crystal  symmetry  system  functional  remark  result  lab value
RhCo  Cmmm, orthorhombic  -  PET-OMat-S (machine-learned potential)  without LO-TO splitting  highest-frequency Γ mode without LO–TO splitting 246 cm⁻¹  -
GaP  -  -  revPBE  -  average volume per atom 21.3 A^3/atom  volume = 20.24 Å³/atom (diffraction)
InAl₂N₃  Cc, monoclinic  -0.75% (010) biaxial strain  LAK  -  harmonic average of the effective mass of holes over crystal directions 0.913 mₑ  -
NaLiNb₂O₆  R3, rhombohedral  uniaxial strain ∥ [0001]: -2%  PET-OMAD-S+D3(BJ) (machine-learned potential)  -  average volume per atom 11.0 A^3/atom  -
GeBi₂Se₂Te₂  I-4m2, tetragonal  -  DFT-LDA  -  formation energy from the elements -0.11 eV per atom  -
TlO₄Cl  F-43m, cubic  +2.25% (110) biaxial strain  SevenNet-l3i5 (machine-learned potential)  -  average volume per atom 20.1 A^3/atom  unstrained TlO4Cl (F-43m): volume = 18.36 Å³/atom (diffraction)
EuGa₃Al  I4mm, tetragonal  uniaxial strain ∥ [001]: +2.4%  SevenNet-0 (machine-learned potential)  -  average volume per atom 21.1 A^3/atom  -
Al2AsSb  R3m  +2% uniaxial strain along [11-20]  PBE0  -  calculated band gap Eg 1.60 eV  -
Sc₄HfZrO₁₀  Amm2, orthorhombic  -1.5% (001) biaxial strain  DFT (PBE)  doubtful  electron band mass 2.40 mₑ  -
GeSi₂N₄  Cc, monoclinic  -1% (001) biaxial strain  DFT (PBE)  -  calculated minimum direct band gap 3.436 eV  -
Fe₂Ni₂N  Cmmm, orthorhombic  -  DFT (PBEsol)  -  average volume per atom 10.0 A^3/atom  -
ZrAg  Pm-3m, cubic  -  DFT-LDA  -  density of states N(E) averaged over approximately EF ± 0.2 eV 1.440 states/eV per atom; avg. Fermi velocity vF 3.037 10⁵ m/s; total energy with respect to the P4/nmm structure 136.0 meV atom⁻¹  -
CsLuSn₂O₆  I-42m, tetragonal  -  SevenNet-l3i5 (machine-learned potential)  -  average volume per atom 13.8 A^3/atom  -
GaAlP₂  Cm, monoclinic  +2% (010) biaxial strain  DFT (PBE)  -  average volume per atom 21.5 A^3/atom  -
GeScSb3S7  P3m1  -  rVV10  -  electron band mass 0.26 mₑ  -
SnHgSe₂  Cm, monoclinic  -  PBE+D3(BJ)  -  a 11.74 angstrom; lattice constant b 4.118 angstrom; unit-cell edge length c 4.634 angstrom; volumetric mass density 7.533 g/cm^3; ⟨dNN⟩ 2.664 angstrom; lattice parameter β (conventional cell) 110.1 deg  -
InAlSn₂O₆  R3, rhombohedral  +1% (0001) biaxial strain  DFT (PBEsol)  -  a 5.496 angstrom; unit-cell edge length c 14.27 angstrom; volumetric mass density 6.341 g/cm^3; ⟨dNN⟩ 2.018 angstrom; minimum distance from Sn to its nearest neighbors 2.071 angstrom; longest Sn bond length in the first coordination shell 2.265 angstrom  -
LiLaGeP₂  Pmmm, orthorhombic  -  PET-OMAD-S (machine-learned potential)  -  formation energy from the elements -0.75 eV per atom  -
TiCoGe₂Si₂  R3m, rhombohedral  -  MACE-MPA-0 (machine-learned potential)  -  bulk modulus K 115 GPa  -
Pb₂ZrHfO₆  P4mm, tetragonal  +1% biaxial strain in (001), no Poisson relaxation  DFT (PBE)  -  ⟨dNN⟩ 2.162 angstrom; minimum distance from O to its nearest neighbors 1.981 angstrom; longest O bond length in the first coordination shell 2.252 angstrom  -
MnO  R-3m, rhombohedral  -1.5% biaxial strain in (0001), no Poisson relaxation  DFT (PBEsol)  -  ⟨dNN⟩ 2.162 angstrom; minimum distance from O to its nearest neighbors 2.162 angstrom; longest O bond length in the first coordination shell 2.162 angstrom  -
Ti2AgAl  P4/mmm  on the lattice of Ti2RuAl  DFT (PBE)  -  (ρλ)_ab 10.69 10⁻¹⁶ Ω m²; (ρλ)_c 24.55 10⁻¹⁶ Ω m²  -
RuCo  R-3m, rhombohedral  +5.4% shear deformation between [11-20] and [1-100]  DFT (PBEsol)  not the ground state  net magnetic moment μ 0.44 μB/atom  -
zinc blende ZnS  -  +1.5% biaxial strain in (110), no Poisson relaxation  GLLB-SC  -  calculated band gap Eg 3.50 eV  unstrained ZnS (sphalerite, F-43m): band gap = 3.6 eV